Simulation summary

ScRh2In in Fm-3m by DFT-r2SCAN → net moment 0.00 μB/atom
perovskite KMgH3 by DFT-HSE06 → calculated band gap 3.54 eV
Cs3AsCl6 in Fm-3m by r2SCAN+rVV10 → volume 36.1 Å³/atom
LuPdPb in F-43m by DFT-r2SCAN → net moment 0.00 μB/atom
CuBeInS3 in P21 by DFT-r2SCAN → net moment 0.00 μB/atom
AlB2 in P6/mmm by DFT-r2SCAN → bulk modulus 194 GPa; vs measured: bulk modulus 170 GPa
Na2CrSiSe4 in Pc by DFT-PBE → net moment 0.00 μB/atom
Ti2Cu3Al in P63/mmc by DFT-r2SCAN → density 6.24 g/cm³, energy above competing phases -3 meV/atom, cohesive energy 4.38 eV/atom, states at Fermi level 0.56 per eV per atom
CeLu2Sc2Al5 in R-3m by DFT-r2SCAN → net moment 0.00 μB/atom
ZrSnF6 in Fm-3m by G₀W₀@r2SCAN (with r2SCAN's spin-orbit coupling added) → calculated least direct gap by G0W0 with spin-orbit coupling 7.53 eV, calculated excess of the least direct gap over the band gap by G0W0 with spin-orbit coupling 0.00 eV
layered perovskite K2SrTa2O7 by DFT-r2SCAN → density 6.16 g/cm³, energy above competing phases -63 meV/atom, cohesive energy 6.28 eV/atom
KBiPtHfO6 in R3 by r2SCAN+rVV10 → calculated band gap 2.25 eV
MnS in P63/mmc by r2SCAN+rVV10 fit to orders, mean field → mean-field Néel temperature by the fit to orders 789 K
1:2 ordered perovskite Ba3MgTa2O9 by r2SCANh → volume 13.6 Å³/atom; vs measured: volume 13.65 Å³/atom (diffraction)
perovskite CaMnO3 in Pnma by r2SCAN+U+rVV10 → volume 10.2 Å³/atom
CaZr(BO3)2 in R-3 by DFT-HSE06 → calculated band gap 6.29 eV
LuY2O4F in C2/m by DFT-HSE06 → calculated least direct gap 5.05 eV, density 6.38 g/cm³
KNaAu2O4 in P2/m by r2SCAN+rVV10 → volume 15.7 Å³/atom
CoZnH3 in Pm-3m by DFT-r2SCAN → net moment 0.00 μB/atom
Cu5F14 in P-1, transition: Curie by PBE force theorem, mean field → mean-field Curie temperature by the force theorem 402 K
BaAg in Pnma by DFT-r2SCAN → net moment 0.00 μB/atom
(C4H8O2)(Cl2) in C2/m by DFT-r2SCAN → volume 10.7 Å³/atom
Ag3Au2In5Se10 in P1 by r2SCAN+rVV10 → density 6.32 g/cm³, energy above competing phases 39 meV/atom, cohesive energy 3.31 eV/atom
RaZrS3 in Cmc21 by r2SCAN+rVV10 → density 5.25 g/cm³, energy above competing phases 52 meV/atom, cohesive energy 5.46 eV/atom
Bi2ZnTe4 in P3m1 by r2SCAN+rVV10 → net moment 0.00 μB/atom
CsMgH3 in Pm-3m by an optimally tuned hybrid (PBE-based) → tuned share of exact exchange at short range 37.7 %, spread of the Wannier function that it's tuned on 2.97 Å²
Ti3Cd in Pm-3m by DFT-r2SCAN → largest atomic moment 1.11 μB, magnetisation 0.64 T, size of the spin polarisation at Fermi level 65 %, lead of parallel spins over the best other order 19 meV per magnetic atom
FeTi2VO7 in P-1, double counting: following, kelvin: 600 by PBEsol+DMFT at 600 K, paramagnetic → gap of the paramagnet by DMFT 0.7 eV, paramagnet's largest lasting local moment along one axis by DMFT 4.7 μB, largest instantaneous local moment along one axis by DMFT 4.73 μB
AgHgF3 in R3c by DFT-r2SCAN → density 8.34 g/cm³, energy above competing phases 32 meV/atom, cohesive energy 2.59 eV/atom
CsLiAu2Te2 in Cccm by r2SCAN+rVV10 → calculated band gap 1.68 eV
CuMnInSe3 in Cm by DFT-r2SCAN → largest atomic moment 4.24 μB, magnetisation 0.00 T, lead of parallel spins over the best other order -40 meV per magnetic atom
MoCoSi in Pnma by DFT-r2SCAN → energy of formation -0.41 eV/atom